Simulation summary

Task: estimate the DFT-PBEsol result for BaSrRu$_{2}$O$_{6}$ [Fm$\bar{3}$m].
Answer: volume per atom 12.3 Å³ per atom

Q: What does GFN1-xTB (tight binding) give for SnSi$_{2}$ [Cm]?
A: The volume per atom is 24.7 Å³ per atom.

Task: estimate the PET-OMat-S (machine-learned potential) result for Ni2SeO [P4/mmm] (at 5 GPa).
Answer: volume per atom 13.2 Å³ per atom

Q: What does LAK give for hcp Pt [P63/mmc] (+1.5% biaxial strain in the (0001) plane)?
A: The volume per atom is 16.4 Å³ per atom.
In experiments on unstrained Pt (Fm-3m), the volume is 15.09 Å³/atom (diffraction).

Q: What does DFT-PBEsol give for In3GaAs4 [R3m]?
A: The volume per atom is 26.8 Å³ per atom.

Q: What does CHGNet 0.3.0 (machine-learned potential) give for Co$_{6}$HfZr$_{2}$Si$_{6}$ [C2/m] ((001) in-plane biaxial strain of +0.8%)?
A: The volume per atom is 13.5 Å³ per atom.

Q: What does PET-OMat-S (machine-learned potential) give for W$_{7}$Ta [P$\bar{4}$m2]?
A: The volume per atom is 16.7 Å³ per atom.

Task: estimate the MACE-MPA-0+D3(BJ) (machine-learned potential) result for ordered AlP$_{0.5}$As$_{0.5}$ [Cm] (-0.5% [100] uniaxial strain).
Answer: volume per atom 21.3 Å³ per atom